Crystal	Symmetry	experiment	Functional	Result
tetragonal Pb2TiSnO6	P4mm, tetragonal	-	r2SCANh	computed least direct gap 3.47 eV; density 8.55 g/cm³; energy above competing phases 38 meV/atom
PbAl2Sb2O7	R32	-	HSE06	computed least direct gap 4.61 eV
Cu2BrCl	P-4m2	-	HSE06	computed least direct gap 2.32 eV
orthorhombic Sr2SiS4	Pnma, orthorhombic	Sr2SiS4 (P21/m): optical gap 4.35 eV (roughly, the onset of absorption, at an unstated temperature, by diffuse reflectance, on a powder); Sr2SiS4 (monoclinic, P21/m): density 3.18 g/cm³ (direct density measurement)	r2SCANh	computed least direct gap 4.12 eV; density 2.80 g/cm³; energy above competing phases 23 meV/atom
SrYbF4	I41/amd	-	HSE06	computed least direct gap 2.14 eV
tetragonal CaGeP2	I-42d, tetragonal	-	HSE06	computed least direct gap 2.29 eV
cubic LiTiFeH6	F-43m, cubic	-	HSE06	computed least direct gap 1.75 eV
RbReF5	P4/mmm	-	r2SCAN	computed least direct gap 2.10 eV